[r2SCAN] AgCu3Al3 (space group R3m): lattice constant a = 2.761 Å, lattice constant c = 45.19 Å
[r2SCAN] ordered SrZnGe₀.₅Sn₀.₅ (space group P-6m2), substitutional aluminum on the germanium site, 1 of 4 replaced: lattice constant a = 4.494 Å, lattice constant c = 9.167 Å, mean distance from the doped site to its 3 nearest neighbours = 2.567 Å, change in volume per atom = 1.179 %
[r2SCAN] BLaPd₄ (space group P6/mmm): lattice constant a = 5.478 Å, lattice constant c = 7.640 Å
[r2SCAN] C₇Ta₆Ti (space group R-3m), substitutional molybdenum on the tantalum site (site 3 of 3), x_Mo = 5.56%: lattice constant a = 3.142 Å, lattice constant c = 53.78 Å, mean distance from the doped site to its 6 nearest neighbours = 2.243 Å, change in volume per atom = -0.276 %
[r2SCAN] Al2S2Se (space group I41md): lattice constant a = 6.855 Å, lattice constant c = 10.41 Å, density = 2.675 g/cm³, mean distance to the nearest neighbour = 2.285 Å, mean distance from S to its 3 nearest neighbours = 2.295 Å
[PBEsol] Al₄NiRu₃ (space group I4/mmm), substitutional manganese on the nickel site, 1 of 4 replaced: lattice constant a = 4.181 Å, lattice constant c = 11.82 Å, mean distance from the doped site to its 8 nearest neighbours = 2.606 Å, change in volume per atom = 0.646 %
[r2SCAN] As₃Ga₂In (space group P31m), substitutional selenium on the arsenic site (next to 4 Ga), 1 of 18 replaced: lattice constant a = 7.157 Å, lattice constant c = 6.743 Å, mean distance from the doped site to its 4 nearest neighbours = 2.614 Å, change in volume per atom = 1.438 %
[r2SCAN] P₃Rh₄Sr (space group P4/mmm), substitutional selenium on the phosphorus site (4-fold site), 1 of 12 replaced: lattice constant a = 3.924 Å, lattice constant c = 8.750 Å, mean distance from the doped site to its 4 nearest neighbours = 2.521 Å, change in volume per atom = 1.184 %
[r2SCAN] β-O₂Pb, substitutional rhenium on the lead site, 1 of 8 replaced: lattice constant a = 5.012 Å, lattice constant c = 3.424 Å, mean distance from the doped site to its 6 nearest neighbours = 1.927 Å, change in volume per atom = 1.614 %
[r2SCAN] A15 GeMo₃ (space group Pm-3n), substitutional aluminum on the germanium site, x_Al = 12.5%: lattice constant a = 4.941 Å, mean distance from the doped site to its 12 nearest neighbours = 2.763 Å, change in volume per atom = 0.036 %
[HSE06] Ba₂O₅Sc₂ (space group Pbam), substitutional selenium on the oxygen site (site 2 of 3), 1 of 20 replaced: lattice constant a = 5.989 Å, lattice constant b = 11.78 Å, lattice constant c = 4.165 Å, mean distance from the doped site to its 2 nearest neighbours = 2.497 Å, change in volume per atom = 4.873 %
[r2SCAN] Al₂Mo₅Ti (space group P-4m2), substitutional zinc on the aluminum site, x_Zn = 12.5%: lattice constant a = 4.971 Å, lattice constant c = 4.928 Å, mean distance from the doped site to its 12 nearest neighbours = 2.769 Å, change in volume per atom = -0.168 %
[r2SCAN] Zr4AuSnC2 (space group P-6m2): lattice constant a = 3.358 Å, lattice constant c = 14.37 Å
[r2SCAN] NbSi₂Zr₂ (space group P4/mbm): lattice constant a = 6.882 Å, lattice constant c = 3.749 Å, density = 6.200 g/cm³, mean distance to the nearest neighbour = 2.594 Å, shortest distance between two atoms = 2.421 Å
[r2SCAN] Pt2CuZn (space group P4/mmm), Al substituting for Zn, 1 in 8: lattice constant a = 3.963 Å, lattice constant c = 3.513 Å, mean distance from the doped site to its 12 nearest neighbours = 2.691 Å, change in volume per atom = -0.002 %
[r2SCAN] SnGe5 (space group P21), In substituting for Ge (site 5 of 5), 1 in 20: lattice constant a = 6.115 Å, lattice constant b = 6.102 Å, lattice constant c = 7.364 Å, mean distance from the doped site to its 4 nearest neighbours = 2.721 Å, change in volume per atom = 1.843 %
[r2SCAN] ordered Ga₀.₅Al₀.₅P₀.₂₅As₀.₇₅ (space group Amm2): lattice constant a = 3.978 Å, lattice constant b = 7.951 Å, lattice constant c = 11.23 Å
[r2SCAN] Au₅In₈Sb₂ (space group Cm): lattice constant a = 8.076 Å, lattice constant b = 4.662 Å, lattice constant c = 19.57 Å
[r2SCAN] BrK₃O (space group P4/mbm): lattice constant a = 7.319 Å, lattice constant c = 5.220 Å
[r2SCAN] LiNbO3-type NiO₃Ti, substitutional arsenic on the oxygen site, 1 of 24 replaced (remark: not the ground state): lattice constant a = 5.063 Å, lattice constant c = 14.02 Å, mean distance from the doped site to its 4 nearest neighbours = 2.308 Å, change in volume per atom = 3.834 %
[r2SCAN] θ-CuGa2 (space group P4/mmm), Ni substituting for Cu, 1 in 8: lattice constant a = 2.813 Å, lattice constant c = 5.718 Å, mean distance from the doped site to its 12 nearest neighbours = 2.624 Å, change in volume per atom = -0.825 %
[PBEsol] Fe4Co4Ni5 (space group I4/m): lattice constant a = 8.910 Å, lattice constant c = 3.495 Å, density = 9.008 g/cm³, mean distance to the nearest neighbour = 2.442 Å, shortest distance between two atoms = 2.433 Å
[r2SCAN] WTi5C4Si2 (space group P3m1): lattice constant a = 3.070 Å, lattice constant c = 17.53 Å
[r2SCAN] Al₄Co₂Mn (space group R-3m), substitutional iron on the manganese site, 1 of 6 replaced: lattice constant a = 4.069 Å, lattice constant c = 19.33 Å, mean distance from the doped site to its 14 nearest neighbours = 2.654 Å, change in volume per atom = -0.219 %
[r2SCAN] In₈Mg (space group I4/mmm), substitutional zinc on the magnesium site, 1 of 4 replaced: lattice constant a = 9.625 Å, lattice constant c = 4.934 Å, mean distance from the doped site to its 12 nearest neighbours = 3.240 Å, change in volume per atom = -0.514 %
[HSE06] Ga₂Te₅ (space group I4/m): lattice constant a = 8.104 Å, lattice constant c = 6.917 Å, density = 5.684 g/cm³, mean distance to the nearest neighbour = 2.700 Å, mean distance from Ga to its 4 nearest neighbours = 2.648 Å [expt.: a = 7.913, c = 6.848 Å (X-ray diffraction), density 5.85 g/cm³ (tetragonal, single crystal, directly measured density)]
[r2SCAN] AgBiSnS4 (space group Imma): lattice constant a = 7.765 Å, lattice constant b = 7.940 Å, lattice constant c = 11.19 Å
[r2SCAN] hexagonal CdTe, substitutional selenium on the cadmium site, 1 of 18 replaced: lattice constant a = 4.616 Å, lattice constant c = 7.695 Å, mean distance from the doped site to its 4 nearest neighbours = 2.998 Å, change in volume per atom = 0.589 %
[r2SCAN] NbNiTa (space group Fmmm): lattice constant a = 4.851 Å, lattice constant b = 8.676 Å, lattice constant c = 8.852 Å, density = 11.86 g/cm³, mean distance to the nearest neighbour = 2.561 Å, shortest distance between two atoms = 2.426 Å
[r2SCAN] BiPd₉Sn₂ (space group P4/mmm), substitutional cadmium on the tin site, x_Cd = 25%: lattice constant a = 4.030 Å, lattice constant c = 12.09 Å, mean distance from the doped site to its 12 nearest neighbours = 2.843 Å, change in volume per atom = -0.294 %
[r2SCAN] AgAu₆ (space group P4/mmm), substitutional zinc on the silver site, 1 of 4 replaced: lattice constant a = 4.018 Å, lattice constant c = 8.102 Å, mean distance from the doped site to its 12 nearest neighbours = 2.866 Å, change in volume per atom = -0.619 %
[r2SCAN] BaPd4SnP2 (space group P4/mmm): lattice constant a = 4.080 Å, lattice constant c = 9.842 Å